Computed values

Q: What does Stillinger-Weber (force field) give for cubic ZnS (uniaxial strain ∥ [111]: -2%)?
A: The energy difference ΔE with respect to the unstrained lattice is 1.723 meV/atom and the uniaxial tensile stress (negative in compression) is -1.443 GPa.

Task: estimate the AM05 result for SiO2 (space group C2/c, monoclinic).
Answer: volume 16 Å3/atom
When SiO2 (C2/c) is measured, the volume is 17.22 Å³/atom (diffraction).

Task: estimate the GFN1-xTB (tight binding) result for SiGe (space group P21/m, monoclinic) (biaxially strained by -1.2% in the (001) plane).
Answer: lowest zone-center optical phonon frequency (negative if imaginary) 65.61 cm-1

Task: estimate the r²SCAN result for Rh3ScC (space group Pm-3m, cubic).
Answer: volume 13 Å3/atom

Task: estimate the LDA result for GaIn5N6 (space group P3m1, trigonal).
Answer: enthalpy of formation -0.2 eV per atom

Task: estimate the GGA-PBE result for BiRuSc2O6 (space group R3, rhombohedral).
Answer: volume 13 Å3/atom

Task: estimate the MACE-MPA-0 (machine-learned potential) result for IrMoGe2 (space group P21, monoclinic) (biaxially strained by -1.6% in the (001) plane).
Answer: volume 15 Å3/atom

Task: estimate the GGA-PBEsol result for Al7Pt3 (space group Im-3m, cubic) (remark: doubtful).
Answer: electronic DOS in a window of about ±0.4 eV centered on the Fermi energy 0.253 states/eV per atom

Q: What does GGA-PBEsol give for ZnCuSe2 (space group Pmc21, orthorhombic)?
A: The volume is 21 Å3/atom.

Task: estimate the r²SCAN result for Pd6Ge2Si (space group P-6) (+1% biaxial strain in the (0001) plane).
Answer: a 6.670 Å, lattice parameter c 3.478 Å, volumetric mass density 10.06 g/cm³, avg. NN distance r_NN 2.486 Å, shortest Pd–neighbor distance in the first coordination shell 2.431 Å and longest Pd bond length in the first coordination shell 2.989 Å

Q: What does PET-OMat-S (machine-learned potential) give for AlInCu2S4 (space group I-4, tetragonal) (biaxially strained by -2% in the (001) plane)?
A: The energy difference ΔE with respect to the unstrained lattice is 4.100 meV/atom and the average of the two in-plane principal stresses (tension taken as positive) is -1.633 GPa.

Q: What does GGA-PBEsol give for MgCd4Zn3O8 (space group Pm) (+1.2% uniaxial strain along [001]) (remark: doubtful: the gap is so narrow that the bands may be inverted)?
A: The electron effective mass m* is 0.07 mₑ.